First-principles data

At the MACE-MPA-0 (machine-learned potential) level, ScPdCuZn (F-43m) shows a frequency of the lowest Γ-point optical mode (negative values denote imaginary frequencies) of 99.25 cm^-1. At the DFT-PBEsol level, ordered YSc0.5In0.5N2 (No. 25) shows a bulk modulus B_0 of 180 GPa. According to mBEEF, ordered Cs0.5Rb0.5H (No. 160) has a mean atomic volume of 31.9 Å³ per atom. According to hybrid DFT (HSE06), BaMgO2 (No. 129) has a calculated E_g of 4.19 eV. According to BEEF-vdW, Zr2CB (No. 51) has a mean atomic volume of 13.9 Å³ per atom. At the TASK level, Cu2SiS2Te (No. 44) (at 16 GPa) shows a calculated direct band gap of 1.498 eV. According to HSE06+D3(BJ), ZrSn2S3Se3 (No. 156) has a calculated direct band gap of 1.883 eV and a hole effective mass (harmonic mean over directions) of 0.351 m_e. At the DFT (r2SCAN) level, HgP2 (No. 98) shows a ΔH_f of 0.03 eV atom⁻¹. At the rev-vdW-DF2 level, ScGeTe3 (No. 162) shows a mean atomic volume of 31.6 Å³ per atom. At the DFT-PBEsol level, Co4N (Pm-3m) (-1% uniaxial strain along [111]) shows a density of electronic states g(E) within roughly 0.2 eV on either side of the Fermi level of 1.321 states/eV per atom, a spin polarisation near the Fermi level of -78.66 %, a highest spin moment of any atom of 1.925 μB, an E(ε) − E(0) of 0.740 meV atom⁻¹ and an axial stress under uniaxial loading (tensile positive) of -2.461 GPa. As measured, Co4N (Pm-3m) has an ordered moment of 1.43 μB (film, for Co, 300 K, XMCD). According to MACE-MPA-0+D3(BJ) (machine-learned potential), Al3As2Bi (Imm2) has a bulk modulus B_0 of 70 GPa. According to BEEF-vdW, SrPbSO6 (No. 149) (remark: without LO-TO splitting) has a highest Γ-point phonon frequency of 661 cm^-1. According to DFT-PBEsol, AsNO (No. 24) has a Hill shear modulus of 25.28 GPa, a Hill-averaged Young's modulus of 62.38 GPa, a Poisson's ratio (Hill) of 0.234, a polycrystalline longitudinal sound velocity of 4.347 km/s and an aggregate shear-wave velocity V_S of 2.562 km/s. At the PET-MAD-S 1.6 (machine-learned potential) level, Ga2At3 (No. 141) ((110)-plane biaxial strain: +1.5%) (remark: without LO-TO splitting) shows a highest Γ-point phonon frequency of 124 cm^-1. At the rVV10 level, Cu2RuBr6 (No. 148) shows a Hill shear modulus of 10.31 GPa, a Hill-averaged Young's modulus of 27.72 GPa, a single-crystal elastic constant C11 of 61.08 GPa, a single-crystal elastic constant C12 of 37.12 GPa, a single-crystal elastic constant C13 of 15.60 GPa and a single-crystal elastic constant C33 of 32.91 GPa. According to hybrid DFT (HSE06), ordered Sc0.2Al0.8N (No. 119) (remark: doubtful) has a hole effective mass (harmonic mean over directions) of 1.221 m_e.